First-principles data

| formula | symmetry | system | functional | result | observed |
|---|---|---|---|---|---|
| MgZn₂O₃ | P3m1, #156 | +1% (0001) biaxial strain | BEEF-vdW | calculated band gap Eg 1.37 eV | MgZn2O3 (alloy, P63mc): band gap = 3.99 eV (film, optical transmission) |
| CsAgSnCl₆ | P312, #149 | - | PET-MAD-S 1.6 (machine-learned potential) | lowest zone-centre optic mode frequency (negative when imaginary) 17.38 1/cm | - |
| RuCo2Ag | P3m1 | at 9 GPa | PBEsol+DMFT | maximum long-time d-shell magnetic moment in the paramagnetic phase 0.981 μ_B; largest instantaneous d-shell magnetic moment 1.685 μ_B; quasiparticle mass enhancement 1/Z 2.228 | - |
| K5InO4 | P2/m | - | HSE06 hybrid DFT | calculated band gap Eg 0.66 eV | - |